DFT results

Q: What does r²SCAN give for CaCu₂S₄Sn (#121)?
A: The volume is 22.2 Å³/atom.

Q: What does r²SCAN give for Au₅CrPd₆ (#10)?
A: The volume is 15.9 Å³/atom.

Q: What does r²SCAN give for La2CuZn4Ge3 (P-4m2)?
A: The volume is 19.1 Å³/atom.

Task: estimate the r²SCAN result for CoNi₂V₃ (#123).
Answer: volume 11.6 Å³/atom

Experimentally, C5H6ClNO5 (P-1) has a volume of 10.56 Å³/atom (291 K, diffraction).
Q: What does r2SCAN+rVV10 give for C₅H₆ClNO₅ (#2)?
A: The volume is 9.6 Å³/atom.

Task: estimate the r²SCAN result for LiYBe2H8 (P-3m1).
Answer: volume 9.4 Å³/atom

Q: What does r²SCAN give for Au₂Sr₂Zn₃ (#12)?
A: The volume is 22.9 Å³/atom.

Task: estimate the r2SCAN+U result for CrLa₂O₇Sb (#74).
Answer: volume 13.3 Å³/atom

Task: estimate the r²SCAN result for Ge₄P₄Rh (#1).
Answer: volume 18.6 Å³/atom

Q: What does r²SCAN give for AlLa₂Ni₁₆ (#160)?
A: The volume is 12.9 Å³/atom.

Task: estimate the r²SCAN result for Co₂Fe (#2).
Answer: volume 11.2 Å³/atom

Q: What does r2SCAN+rVV10 give for SeY₃ (#187)?
A: The volume is 29.2 Å³/atom.

Q: What does r²SCAN give for InMg₈Pt₂ (#12)?
A: The volume is 19.8 Å³/atom.

Task: estimate the r2SCAN+rVV10 result for Br₆In₂TlY (#146).
Answer: volume 35.0 Å³/atom

Q: What does r²SCAN give for InLa₂Si₂ (#127)?
A: The volume is 25.6 Å³/atom.

Task: estimate the r2SCAN+rVV10 result for Na₄Se₄Th (#12).
Answer: volume 29.6 Å³/atom

Task: estimate the r2SCAN+rVV10 result for Li2MgGeBr6 (R3).
Answer: volume 24.8 Å³/atom

Task: estimate the r2SCAN+rVV10 result for Ag2CdBr2Cl2 (Pmn21).
Answer: volume 27.7 Å³/atom

Q: What does r²SCAN give for Y4Ni2GaGe4 (C2/m)?
A: The volume is 19.3 Å³/atom.

Task: estimate the r²SCAN result for AgAl₃Cu₄ (#51).
Answer: volume 13.3 Å³/atom

As measured, FLaO (R-3m) has a volume of 15.96 Å³/atom (diffraction).
Q: What does r²SCAN give for FLaO (#62)?
A: The volume is 15.9 Å³/atom.

Q: What does r²SCAN give for BaGdO2 (R-3m)?
A: The volume is 17.4 Å³/atom.

Experimentally, C14H14CdCl2N2O (P-1) has a volume of 11.64 Å³/atom (293 K, diffraction).
Task: estimate the r2SCAN+rVV10 result for C₁₄H₁₄CdCl₂N₂O (#2).
Answer: volume 10.8 Å³/atom

Task: estimate the r²SCAN result for GeMnPt (#62).
Answer: volume 16.2 Å³/atom